First-principles data

When Hf1 Lu1 O4 Rb1 (C2/m, No. 12) is calculated with r2SCAN, the average volume per atom is 16.0 Å3/atom.
When Bi1 Ce2 Mg1 Sn4 (I4/mmm, No. 139) is calculated with r2SCAN, the average volume per atom is 26.9 Å3/atom.
We ran PBE on Y2PtTe2 (P-3m1) and found that its average volume per atom is 33.9 Å3/atom.
We ran r2SCAN on montroseite vanadium oxyhydroxide and found that its average volume per atom is 8.7 Å3/atom.
We ran PBE on La2MnTiO6 (P21/c) and found that its average volume per atom is 12.9 Å3/atom.
When NO2Br (Pnma) is calculated with r²SCAN+rVV10, the average volume per atom is 18.8 Å3/atom.
We ran r²SCAN+U on Ni8 O9 (I4/mmm, No. 139) and found that its average volume per atom is 9.4 Å3/atom.
When TlCuPdPtO4 (C2/m) is calculated with HSE06+D3, the average volume per atom is 13.2 Å3/atom.
We ran r2SCAN on KFe3VO7 (P3) and found that its average volume per atom is 13.2 Å3/atom.
When Ho1 Lu1 O6 Sc2 (Amm2, No. 38) is calculated with optB86b-vdW, the average volume per atom is 11.6 Å3/atom.
We ran r2SCAN on Ca1 F6 Hf1 (P-31c, No. 163) and found that its average volume per atom is 16.9 Å3/atom.
We ran PBE on hexavanadium tridecaoxide (C2/m, No. 12) and found that its average volume per atom is 11.6 Å3/atom. When it is measured, the volume is 11.49 Å³/atom (diffraction).
When SrPd5Ge3 (Cmcm) is calculated with r2SCAN, the average volume per atom is 18.4 Å3/atom.
When O9 V8 (Cm, No. 8) is calculated with r²SCAN+U, the average volume per atom is 10.2 Å3/atom.
When C4 Ga3 Ta5 Ti2 (P6_3/mmc, No. 194) is calculated with PBEsol, the average volume per atom is 13.4 Å3/atom.
We ran r²SCAN+rVV10 on I1 Ir1 Th1 (P-3m1, No. 164) and found that its average volume per atom is 30.6 Å3/atom.